Computed values

At the r2SCAN+U level, Ba3Sr5MnTi7O24 (space group Cm) shows a cell volume per atom of 12.2 Å3/atom.

According to DFT (r2SCAN), TlAgBe2Cl6 (space group C2/c) has a cell volume per atom of 23.2 Å3/atom.

At the r2SCAN+U level, weberite Na2NiFeF7 shows a cell volume per atom of 12.5 Å3/atom. In experiments on Na2NiFeF7 (Imm2), the volume is 12.67 Å³/atom (diffraction).

According to r2SCAN+rVV10, AgTa4Se6S2 (space group C2/m) has a cell volume per atom of 21.0 Å3/atom.

According to r2SCAN+rVV10, ordered Cs0.4Na0.6Cl (space group Immm) has a cell volume per atom of 30.4 Å3/atom.

According to DFT (r2SCAN), Mg7Rh2In2 (space group Immm) has a cell volume per atom of 19.7 Å3/atom.

According to r2SCAN+rVV10, Rb3Tl2PaS6 (space group C2/m) has a cell volume per atom of 28.4 Å3/atom.

According to DFT (r2SCAN), Ti9C2N4 (space group P-3c1) has a cell volume per atom of 11.4 Å3/atom.

According to DFT (r2SCAN), WMnCoIr (space group Pmmm) has a cell volume per atom of 13.1 Å3/atom.

At the DFT (r2SCAN) level, Rh2SbAs (space group Pmc21) shows a cell volume per atom of 17.3 Å3/atom.

According to r2SCAN+rVV10, Cs3TiTe3 (space group C2/m) has a cell volume per atom of 44.6 Å3/atom.

According to DFT (r2SCAN), RuIrTe4 (space group P21/c) has a cell volume per atom of 22.5 Å3/atom.